Calculated properties

NaSrSb in P63/mmc; SCAN+rVV10 (remark: doubtful: the gap is so narrow that the bands may be inverted); electron effective mass 0.11 m_e
CaHfSiO5 in C2/c; DFT-PBEsol (remark: doubtful); hole mass (harmonic mean over directions) 1.287 m_e
Nb3Ru4Ag in I4/mmm; PET-OMat-S (machine-learned potential) (remark: without LO-TO splitting); highest zone-center phonon 234 cm-1
KNdO2 in R-3m, +1.5% biaxial strain in the (10-10) plane; PBEsol+SOC; calculated band gap 0.00 eV
C4H12CuN2O4 in P21/c, P = 0.5 GPa; HSE06+D3; magnetic moment 0.04 μB/atom
VFe5 in Cmmm; N12 (remark: doubtful); magnetic moment 1.50 μB/atom
C22H2F10O2S3 in P-1; rVV10; lattice constant a 6.162 Å; lattice constant b 8.999 Å; lattice constant c 18.29 Å; density 1.999 g/cm³; mean distance to the nearest neighbour 1.352 Å [experimental value: a = 6.188, b = 9.334, c = 18.096 Å (single crystal, 150 K, single-crystal X-ray diffraction, on the paper's own axes)]
orthorhombic MnCoSi, under biaxial strain of +3% in the (001) plane; AM05+SOC; magnetic moment 1.14 μB/atom
Sc3CoPt2 in P4/mmm, under biaxial strain of -1.5% in the (001) plane; DFT-PBEsol; volume 16.3 Å³/atom
Ti2Fe7 in Fmmm; EAM (force field); bulk modulus 167 GPa
SnIBr2 in C2/m, -1% biaxial strain in the (001) plane; evGW0@r2SCAN; calculated band gap 4.45 eV
Mo3SiC in Cmcm; DFT-PBEsol; density 8.517 g/cm³; mean distance to the nearest neighbour 2.175 Å; lattice constant a 3.146 Å; lattice constant b 10.23 Å; lattice constant c 7.948 Å; mean distance from the Mo site to its 2 nearest neighbours 2.108 Å
Cu2ZnSiS2Te2 in C2; PBEsol+D3(BJ) (remark: doubtful: it includes the strain energy of another functional's geometry); formation energy -0.23 eV/atom
TaAl6 in C2/m; PET-OMAD-S (machine-learned potential); lowest optical phonon at the zone centre (negative if imaginary) 90.77 cm⁻¹
HfZr2TiN2 in Pm; DFT-r2SCAN; formation energy -1.41 eV/atom
Y2SnTe4 in P1, Cm atomic arrangement; DFT-PBEsol; calculated band gap 0.47 eV
C6H3Cl3 in C2/c; DSH; calculated band gap 6.69 eV
AgInSn in F-43m; DFT-HSE06; formation energy 0.02 eV/atom
Si7C6Ge in R3m, P = 3 GPa; r2SCAN+rVV10; lattice constant a 3.037 Å; lattice constant c 60.23 Å; density 3.533 g/cm³; mean distance to the nearest neighbour 1.909 Å; shortest distance from Ge to its first shell of neighbours 2.469 Å; longest distance from Ge to its first shell of neighbours 2.469 Å
CdNiC2O6 in R-3; HISS; calculated band gap 6.25 eV
Ba3Sr5Mg in Imm2, under biaxial strain of +0.75% in the (010) plane; MS1; calculated band gap 0.00 eV
C20H10N2 in P-1, P = 1.5 GPa; HSE06+D3(BJ) (remark: doubtful: the cell isn't fully relaxed); calculated band gap 1.38 eV
B-tantalum pentoxide, under biaxial strain of +1% in the (100) plane; DFT-PBEsol (remark: doubtful); electron effective mass 1.69 m_e
Sc2TiIn in P4/mmm; MS0; volume 21.8 Å³/atom